Crystal & Symmetry & measured & Method & Result \\
\hline
Ba3Hf2PbO9 & P-3m1 & - & PBEsol0 & calculated minimum direct energy gap 5.912 eV; shear modulus (VRH average) 97.81 GPa; Hill-averaged Young's modulus 246.0 GPa; C$_{11}$ 296.6 GPa; C$_{12}$ 102.1 GPa; C$_{13}$ 108.9 GPa \\
CuInSnS4 & I-4 & CuInSnS4 (I-4): band gap = 1.4 eV (nanostructure, UV-vis absorption) & revTPSS & calculated minimum direct energy gap 0.837 eV \\